At the WC level, In2CS (space group I-42d, no. 122) (+4.5% [110] uniaxial strain) shows a theoretical direct band gap of 0.412 eV.
According to DFT-PBEsol, Al3Co2 (space group I4/mmm, no. 139) (under 1.5 GPa pressure) has a magnetic moment per atom of 0.20 Bohr magnetons per atom.
According to DFT-HSE06, Fe3Pt2PdNi6 (space group Pmm2) (at 10 GPa) has a magnetic moment per atom of 1.37 Bohr magnetons per atom.
According to DFT-HSE06, CdNaI3 (space group R-3, no. 148) (+1% isotropic strain within the (0001) plane) has a theoretical direct band gap of 3.351 eV and a hole effective mass mh* harmonically averaged over directions of 1.058 mₑ.
According to r2SCAN+D3(BJ), Bi3ScSb2S9 (space group P3m1, no. 156) has an electron band mass of 0.27 mₑ.
At the DFT-r2SCAN level, GaAlN2 (space group C2/m) shows a volume of 11.7 A^3/atom.
According to DFT-PBEsol, Sc2YSi4 (space group Immm, no. 71) has a volume of 17.9 A^3/atom.
At the DFT-r2SCAN level, ordered Ta0.1Nb0.9 (space group P4/mmm, no. 123) (+1% isotropic strain within the (001) plane) (remark: doubtful: the k-mesh, or the interpolation on it, may be too coarse) shows a density of states within about 0.2 eV of the Fermi energy of 1.539 states/eV per atom.
According to MS2, NbMoB2 (space group Amm2) has a density of states within about 0.2 eV of the Fermi energy of 0.391 states/eV per atom and an average Fermi velocity of 5.479 10⁵ m/s.
According to DD-r2SCANH, Be2Zn2TeS3 (space group Cm) has a theoretical electronic band gap of 2.55 eV.
According to rev-vdW-DF2, HgCl2 (space group R-3m, no. 166) (same cell size and shape as CdCl2) has a mean nearest-neighbour (NN) spacing of 2.692 angstrom and a mean Hg-site bond distance (CN = 6) of 2.692 angstrom.
According to r2SCAN+D3(BJ)-ATM, PtTa8 (space group I4/mmm, no. 139) has a volume of 17.5 A^3/atom.
At the DFT-PBEsol level, Co4PdPt3 (space group P4mm, no. 99) (magnetic ordering: ferromagnetic) shows a density of states within about 0.2 eV of the Fermi energy of 0.981 states/eV per atom, a spin polarization ratio near the Fermi energy of -56.56 % and a max. atomic spin moment ms of 1.879 Bohr magnetons.
According to PET-OMAD-S (machine-learned potential), MoMg3N3 (space group Cmcm, no. 63) has a softest optical mode frequency at q = 0 (negative if unstable) of 140.7 1/cm.
According to HSE06+D3(BJ), C6H22N2O6P2 (space group P21/c) (remark: doubtful: it includes the strain energy of another functional's geometry) has a ΔHf of -0.69 eV/atom.
At the DFT-r2SCAN level, Sr2Sc2O5 (space group P4/mmm) (-1% uniaxial strain along [100]) shows a volume of 14.5 A^3/atom.
According to DFT-r2SCAN, Ti3Pt (space group Cmcm) has a volume of 16.9 A^3/atom. In experiments on Ti3Pt (Pm-3n), the volume is 15.91 Å³/atom (diffraction).
At the DFT-HSE06 level, Al3Se2S (space group C2/m, no. 12) (C2/m site ordering) shows a density of states within about 0.4 eV of the Fermi energy of 0.336 states/eV per atom.
According to DFT-r2SCAN, Ga5N2P2As (space group Imm2, no. 44) (+1% [010] uniaxial strain) has a cell length a of 3.651 angstrom, a length of lattice vector b of 3.689 angstrom, a cell parameter along the c axis of 24.84 angstrom, a crystallographic density Dx of 5.098 g/cm3, a mean nearest-neighbour (NN) spacing of 2.191 angstrom and a minimum distance from P to its nearest neighbors of 2.312 angstrom.
According to HISS, MnTa4 (space group I4/m, no. 87) has a theoretical electronic band gap of 0.00 eV.
At the DFT-r2SCAN level, Ta5ZrC4 (space group P3m1, no. 156) shows a density of states within about 0.2 eV of the Fermi energy of 0.540 states/eV per atom.
According to DFT-r2SCAN, PbCd5S3Se3 (space group P3m1, no. 156) has a ΔHf of -0.70 eV/atom.
According to DFT-PBEsol, GaInO3 II (+2.25% [1-100]/[0001] shear strain) has a theoretical direct band gap of 1.732 eV. Experiment gives unstrained GaInO3 (β-Ga2O3 type, C2/m) a band gap of 3.3 eV (approximate).
At the DFT-PBEsol level, ZnMgCaSi2 (space group I-4m2, no. 119) (same cell size and shape as CaAgZnSi2) shows an elastic stiffness coefficient c33 of 156.7 GPa, an elastic stiffness coefficient c44 of 42.83 GPa, a ν (Hill average) of 0.292, a longitudinal sound velocity vl (polycrystalline) of 6.322 km/s, a shear sound speed (polycrystalline) of 3.425 km/s and a Debye characteristic temperature from elastic data of 434.7 K.
According to OFR2, FeCs2H4 (space group I4/mmm, no. 139) has a magnetic moment per atom of 0.29 Bohr magnetons per atom.
According to DFT-HSE06, MnPt4Ru5 (space group P4/mmm, no. 123) (same cell size and shape as Fe5Pt4Mn) has a density of states within about 0.2 eV of the Fermi energy of 0.932 states/eV per atom.
At the DFT-r2SCAN level, GaVO4 (space group Cmcm) (-1.5% uniaxial strain along [100]) shows a volume of 11.5 A^3/atom.
At the DFT-HSE06 level, SnSc3 (space group Pm-3m, no. 221) shows a theoretical electronic band gap of 0.00 eV.
According to DFT-PBEsol, ordered K2Au2Sn0.5Si0.5 (space group C2, no. 5) has a volume of 27.4 A^3/atom.
At the DFT-PBEsol level, Cd2LaSiN (space group Cmcm, no. 63) shows a ΔHf of -0.29 eV/atom.
At the AM05 level, CoTaMo4 (space group Cmmm) shows a theoretical electronic band gap of 0.00 eV.
According to MACE-MPA-0 (machine-learned potential), Ta3HfC3Si (space group R3m, no. 160) has an elastic stiffness coefficient c44 of 63.86 GPa, a ν (Hill average) of 0.321, a longitudinal sound velocity vl (polycrystalline) of 5.241 km/s, a shear sound speed (polycrystalline) of 2.693 km/s and a Debye characteristic temperature from elastic data of 382.4 K.